First-principles data

According to revTPSS, Cu₂MgSe₄Si (Pmn2₁, orthorhombic) (uniaxial [100] strain of -3%) has a reciprocal of the direction-averaged inverse hole effective mass of 0.474 m₀.

According to GGA-PBEsol, RuS₄Ti (Cmmm, orthorhombic) (7.5 GPa) has a volume of 17.0 Å3/atom.

At the DFT-LDA level, ordered HfS₀.₅Se₁.₅ (P-3m1, trigonal) (remark: doubtful: it includes the strain energy of another functional's geometry) shows a ΔHf of -1.41 eV per atom.

According to GW (G0W0 from LDA), ordered Ge₀.₅Si₀.₅C (P-4m2, tetragonal) (ε_biax = -1.5% in the (001) plane) has a calculated band gap Eg of 2.24 eV.

At the PET-OMAD-S (machine-learned potential) level, ZrNb3Si2C6 (P3m1) shows a volume of 13.1 Å3/atom.

According to MACE-MPA-0+D3(BJ) (machine-learned potential), Al4AsP3 (P-43m) has a volume of 20.7 Å3/atom.

According to r²SCAN, ordered GeSe₀.₅Te₀.₅ (P4/mmm, tetragonal) has a unit-cell parameter a of 4.105 angstrom, a lattice parameter c of 5.807 angstrom, a D_calc of 5.970 g/cm³, a mean distance to the closest neighbouring atom of 2.903 angstrom, a shortest Te–neighbor distance in the first coordination shell of 2.903 angstrom and a largest Te–ligand distance in the first coordination shell of 2.903 angstrom.

According to revPBE, Ag2TaNbO6 (Amm2) has an incompressibility of 55 GPa.

According to PET-OMAD-S (machine-learned potential), a free-standing 2D crystal of germanium monosulfide (GeS) (uniaxially strained in-plane by +2.4%, normal to a shortest lattice vector) has a ΔE vs. the undeformed cell of 0.836 meV per atom and a uniaxial stress (tension positive) of 0.233 N/m.

In the lab, ScN (Fm-3m) shows a band gap of 1.2 eV (rock salt, ARPES). At the HSE level, cubic scandium nitride shows a calculated band gap Eg of 0.92 eV.

In the lab, GaP (P63mc) shows a band gap of 2.19 eV (nanostructure, film, 10 K, photoluminescence excitation). According to GGA-PBEsol, wurtzite gallium phosphide has a calculated band gap Eg of 1.29 eV.

According to r2SCAN+D3(BJ), ordered W₀.₇₅Mo₀.₂₅S₁.₇₅Se₀.₂₅ (P3m1, trigonal) has a volume of 18.2 Å3/atom.